DFT-r2SCAN gives AlGeNi₆ in P4/mmm, #123 a volume per atom of 11 Å³/atom.
DFT-r2SCAN predicts that OTi₃Zn₂ in P4₁32, #213 has a volume per atom of 13 Å³/atom.
r2SCAN+rVV10 predicts that BaBr₃Rb in R3c, #161 has a volume per atom of 44 Å³/atom.
DFT-r2SCAN gives Al₂Ca₃O₆ in C2/m, #12 a volume per atom of 15 Å³/atom. When Al2Ca3O6 (Pm-3m) is measured, the volume is 13.43 Å³/atom (diffraction).
DFT-r2SCAN gives FeCrTeO6 in Cmmm a volume per atom of 11 Å³/atom.
r2SCAN+U predicts that MnSeO3 in Pnma has a volume per atom of 12 Å³/atom. When MnSeO3 (Pnma) is measured, the volume is 12.33 Å³/atom (diffraction).
DFT-r2SCAN predicts that Co₄FeTh in P6̄m2, #187 has a volume per atom of 14 Å³/atom.
DFT-r2SCAN predicts that CuSnTi in P6₃mc, #186 has a volume per atom of 17 Å³/atom.
DFT-r2SCAN predicts that GaGeSm in P3m1, #156 has a volume per atom of 22 Å³/atom.
DFT-r2SCAN gives AsHf₂Ni in P2₁/m, #11 a volume per atom of 17 Å³/atom.
DFT-r2SCAN predicts that rock-salt NbC in Fm-3m has a volume per atom of 11 Å³/atom. When it is measured, the volume is 11.16 Å³/atom (diffraction).
DFT-r2SCAN predicts that Li₂Mo₃S₄ in P1̄, #2 has a volume per atom of 17 Å³/atom.
DFT-r2SCAN gives B₃Ba₄N₆Na in Im3̄m, #229 a volume per atom of 18 Å³/atom. Measurements on B3Ba4N6Na (Im-3m) find a volume of 17.72 Å³/atom (diffraction).
DFT-r2SCAN predicts that ScGa3N4 in Cm has a volume per atom of 12 Å³/atom.
DFT-r2SCAN gives MgNi₃Si₂ in P6₃/mmc, #194 a volume per atom of 12 Å³/atom.
DFT-HSE06 predicts that Rb2CeO3 in Cmc21 has a volume per atom of 22 Å³/atom.
DFT-r2SCAN gives β-Mg₂Si a volume per atom of 21 Å³/atom. As measured, Mg2Si (Fm-3m) has a volume of 21.34 Å³/atom (diffraction).
DFT-r2SCAN gives O3-NaScO2 in R-3m a volume per atom of 12 Å³/atom. Measurements on it find a volume of 11.77 Å³/atom (diffraction).
DFT-r2SCAN gives La5Ir19P12 in P-62m a volume per atom of 16 Å³/atom.
DFT-r2SCAN predicts that LiIr3 in P63/mmc (no spin) has a volume per atom of 13 Å³/atom. As measured, LiIr3 (Imm2) has a volume of 13.57 Å³/atom (diffraction).
DFT-r2SCAN predicts that Ag2MgSiSe3S in Cm has a volume per atom of 24 Å³/atom.
r2SCAN+rVV10 gives GaInS₂Te in Cmc2₁, #36 a volume per atom of 25 Å³/atom.
r2SCAN+rVV10 predicts that α-SnS in Pnma has a volume per atom of 25 Å³/atom. When it is measured, the volume is 24.31 Å³/atom (diffraction).
r2SCAN+U predicts that Na₂O₃V in Pnma, #62 has a volume per atom of 12 Å³/atom.
DFT-r2SCAN predicts that SrLaIn in Pnma (no spin) has a volume per atom of 35 Å³/atom.
DFT-r2SCAN predicts that Ti₃Tl in I4/mmm, #139 has a volume per atom of 18 Å³/atom.
HSE06+D3 predicts that GaInS₃ in Cmc2₁, #36 has a volume per atom of 22 Å³/atom.
r2SCAN+rVV10 gives kaolinite (Al₂H₄O₉Si₂) a volume per atom of 10 Å³/atom. As measured, it has a volume of 9.67 Å³/atom (2 K, diffraction).
r2SCAN+rVV10 predicts that InSb has a volume per atom of 35 Å³/atom. In experiments on InSb (F-43m), the volume is 34.12 Å³/atom (diffraction).
DFT-r2SCAN gives Al₂Hf₆Ni in Ama2, #40 a volume per atom of 19 Å³/atom.
DFT-r2SCAN predicts that Mn3Al in Immm (no spin) has a volume per atom of 11 Å³/atom.
DFT-r2SCAN predicts that FeAl6Sn2 in P-62m has a volume per atom of 18 Å³/atom.